Calculated properties

indium aluminum arsenide (In5AlAs6) (No. 157) by N12-SX -> calculated VBM–CBM gap 0.9 eV
chromium titanium zirconium nitride (CrTiZrN3) (No. 107), (110) surface, slab thickness = 6.5 Å by PBEsol+DMFT -> calculated VBM–CBM gap 0.0 eV
PtAg5 (Pm) by vdW-DF -> calculated VBM–CBM gap 0.0 eV
TaPt2 intermetallic (No. 139), (001) surface, slab thickness = 16.8 Å by HSE06 hybrid DFT -> calculated VBM–CBM gap 0.0 eV
In2PAs (No. 187) by PBEsol+D3(BJ) -> calculated VBM–CBM gap 0.0 eV
NiMoO4 (Cmcm), (110) surface, 14.1 Å film by DFT (PBEsol) (remark: doubtful: the gap is so narrow that the bands may be crossed or inverted) -> calculated VBM–CBM gap 0.0 eV; vs lab value: bulk NiMoO4 (C2/m): band gap 2.2 eV
molybdenum ruthenium germanide (Mo3RuGe4) (No. 146) by HSE06 hybrid DFT -> calculated VBM–CBM gap 0.0 eV
Sr2ScSbO6, film with its surfaces parallel to the (010) planes, approx. thickness 11 Å, Se instead of the outermost O by HISS+SOC -> calculated VBM–CBM gap 1.9 eV
ZrPtIn2 intermetallic (No. 123) by HSE06 hybrid DFT -> calculated VBM–CBM gap 0.0 eV
Ga5P2Sb3 (No. 44), (010) surface, slab thickness = 10.3 Å by HLE16 -> calculated VBM–CBM gap 1.0 eV; vs lab value: GaP0.40Sb0.60 (alloy, zinc blende, F-43m): band gap 1.04 eV (film, 300 K, spectroscopic ellipsometry)
CdSiAsP (No. 24) by evGW@r²SCAN -> calculated VBM–CBM gap 1.8 eV
calcium gallium germanide (Ca3Ga2Ge4) (No. 12) by HSE06 hybrid DFT -> calculated VBM–CBM gap 0.0 eV
Cr3NAs (No. 140), (100) surface, slab thickness = 10.5 Å by r2SCAN meta-GGA (remark: doubtful) -> calculated VBM–CBM gap 0.0 eV
V4AlGa5 intermetallic (No. 1) by DFT (PBEsol) -> calculated VBM–CBM gap 0.0 eV
Sr2AgAl intermetallic (No. 11), (010) surface, slab thickness = 11.6 Å by HSE12s -> calculated VBM–CBM gap 0.0 eV
Hf5SSe8Te (No. 8), atomically thin sheet, 2 layers thick by rVV10 -> calculated VBM–CBM gap 0.5 eV
KB2BiO6 (No. 2) by DFT (PBEsol) -> calculated VBM–CBM gap 1.6 eV
bismuth aluminum telluride (BiAlTe3) (No. 11) by r2SCAN meta-GGA -> calculated VBM–CBM gap 0.4 eV
Ba3SiS3O2 (No. 35) by TASK -> calculated VBM–CBM gap 4.3 eV
strontium calcium silicide (SrCaSi) (No. 129) by HSE06 hybrid DFT -> calculated VBM–CBM gap 0.9 eV
titanium telluride (TiTe4) (No. 124) by HISS -> calculated VBM–CBM gap 0.0 eV
hafnium niobium telluride (Hf2NbTe6) (No. 12), atomically thin sheet, 1 layer thick by HSE06+D3(BJ) -> calculated VBM–CBM gap 0.0 eV
Sc5Pt4Zn intermetallic (No. 123) by r²SCAN+rVV10 -> calculated VBM–CBM gap 0.0 eV
CoPdSi (P4/nmm), (100) surface, 10.5 Å film by DFT (PBEsol) -> calculated VBM–CBM gap 0.0 eV
AuCu2Sn3 intermetallic (No. 164), (10-10) surface, slab thickness = 10.9 Å by HSE06 hybrid DFT -> calculated VBM–CBM gap 0.0 eV
Cs2PbSbH (No. 11), (010) surface, slab thickness = 13.9 Å by HISS -> calculated VBM–CBM gap 0.2 eV
HfTiNbSn intermetallic (No. 99), (110) surface, slab thickness = 4.9 Å by DFT (PBEsol) -> calculated VBM–CBM gap 0.0 eV
SnGe4Si (Cm), (010) surface, 6.1 Å film, hydrogen-capped by r2SCAN meta-GGA -> calculated VBM–CBM gap 1.6 eV
MgSc4C2S (No. 187), (11-20) surface, slab thickness = 5.0 Å by r²SCAN+D3(BJ) -> calculated VBM–CBM gap 0.0 eV
GeSbSe (C2/m), sheet, 2 layers by rev-vdW-DF2 (remark: doubtful: the gap is so narrow that the bands may be crossed or inverted) -> calculated VBM–CBM gap 0.1 eV
CaCu2Al2 intermetallic (No. 129), (100) surface, slab thickness = 8.3 Å by r²SCAN+rVV10 -> calculated VBM–CBM gap 0.0 eV
TiTaMnIr, (110) film, about 9 Å thick, with Pt for the outermost Ir by HISS -> calculated VBM–CBM gap 0.0 eV